compound & symmetry & functional & volume [A^3/atom] & lab value \\
\hline
ordered In$_{0.5}$Al$_{1.5}$Te$_{3}$ & P1 & HSE06 & 33.7 & - \\
Cs$_{3}$H$_{2}$ & R32 & r2SCAN & 43.7 & - \\
CsFeOSe & C2/m & r2SCAN & 27.8 & - \\
HfGeTe & P4/nmm & r2SCAN & 23.8 & volume = 21.22 Å³/atom (diffraction) \\
AgLuTe$_{2}$ & R3m & HSE06 & 31.4 & - \\
Ca$_{2}$ZrCl$_{8}$ & P2$_{1}$/c & r2SCAN+rVV10 & 25.4 & - \\
RhO(OH) & R3m & r2SCAN & 9.3 & - \\
Co(OH)$_{3}$ & P2$_{1}$2$_{1}$2$_{1}$ & r2SCAN+U+rVV10 & 6.4 & - \\
Pb$_{7}$As$_{6}$O$_{21}$Cl$_{2}$ & P6$_{3}$/m & r2SCAN+rVV10 & 18.1 & - \\
Rb$_{2}$ReF$_{6}$ & Fm$\bar{3}$m & r2SCAN & 18.0 & - \\
Rb$_{3}$TmO$_{3}$ & C2/m & r2SCAN & 23.4 & - \\
TaWC & P4/mmm & PBE & 13.0 & - \\